DFT results

MgAl2O4 spinel; HSE06+D3; Debye temperature 859 K [experiment: Debye temperature = 862 K (spinel, single crystal, 298 K, from elastic constants, natural, ordered)]
Ti2SnC MAX phase [P63/mmc]; GGA-PBE; C33 255 GPa; C44 93.5 GPa; C66 89.3 GPa
tetragonal terbium boride TbB4 [#127]; r2SCAN+D3; cell parameter a 7.085 Å; lattice constant c 4.008 Å [experiment: a = 7.119, c = 4.029 Å (295 K, synchrotron powder XRD)]
scheelite-type PbWO4 [#88]; r²SCAN; ε_s 24 [experiment: static permittivity = 21.4 (ceramic, microwave frequency)]